DFT results

[PET-MAD-S 1.6+D3(BJ) (machine-learned potential)] InGeS3 (P-31m): V/N = 22.8 A^3/atom
[hybrid DFT (HSE06)] hexagonal WC: V/N = 10.3 A^3/atom [experiment: volume = 10.38 Å³/atom (diffraction)]
[optPBE-vdW] Fe-Pd-Cu compound FePd2Cu (P4/mmm), [001] axis strained uniaxially by +1.5%: V/N = 14.0 A^3/atom
[hybrid DFT (HSE06)] barium calcium sulfide BaCaS2 (R-3m): V/N = 27.8 A^3/atom
[DFT (LDA)] barium gallium tantalum oxide Ba2GaTaO6 (Fm-3m): V/N = 12.7 A^3/atom
[hybrid DFT (HSE06)] Mn2Ca2Ge2C (C2/m) (remark: doubtful): V/N = 19.3 A^3/atom
[r²SCAN+D3(BJ)] yttrium aluminum nitride Y2AlN3 (Immm): V/N = 12.6 A^3/atom
[MACE-MPA-0 (machine-learned potential)] BiAl2SbO8 (Cmmm): V/N = 11.1 A^3/atom
[DFT (LDA)] Ru-Co-Al compound Ru2CoAl3 (P4/mmm): V/N = 12.3 A^3/atom
[hybrid DFT (HSE06)] Pd-In-Sn-Bi compound Pd3InSnBi (R3): V/N = 20.6 A^3/atom
[DFT-PBEsol] HfAg2Cl2Br4 (C2/m): V/N = 27.9 A^3/atom
[DFT (r2SCAN)] zirconium niobium selenide ZrNbSe4 (I-4m2), [001] axis strained uniaxially by -1.5%: V/N = 23.9 A^3/atom
[r²SCAN+D4] In2Al2N3As (Cmm2): V/N = 15.3 A^3/atom
[MACE-MPA-0 (machine-learned potential)] magnesium zinc tin arsenide MgZnSn2As4 (I-4): V/N = 27.3 A^3/atom
[DFT (r2SCAN)] lithium platinum hydride Li2PtH6 (Fm-3m): V/N = 8.3 A^3/atom
[BEEF-vdW] FeNi7 (Fm-3m): V/N = 11.1 A^3/atom
[hybrid DFT (HSE06)] titanium vanadium silicide Ti2VSi3 (Amm2): V/N = 13.8 A^3/atom
[PET-OMat-S (machine-learned potential)] tantalum nickel silicide TaNi2Si2 (I4/mmm): V/N = 12.9 A^3/atom
[DFT (LDA)] PbAs2S4 (R-3m): V/N = 20.6 A^3/atom [experiment: PbAs2S4 (Pnma): volume = 23.16 Å³/atom (diffraction)]
[DFT (r2SCAN)] calcium aluminum oxide Ca2Al2O5 (Fmmm): V/N = 11.4 A^3/atom
[DFT-PBEsol] zirconium titanium carbide Zr3Ti3C4 (C2): V/N = 13.4 A^3/atom
[r²SCAN+SOC] barium titanium nitride BaTiN2 (I-42d), pressurized to 10 GPa: V/N = 15.6 A^3/atom
[MACE-MPA-0 (machine-learned potential)] Al3B2P3As2 (R3m), -0.75% isotropic strain within the (0001) plane: V/N = 17.9 A^3/atom
[GFN1-xTB (tight binding)] SnGeSi4 (P3m1), pressurized to 8 GPa: V/N = 21.9 A^3/atom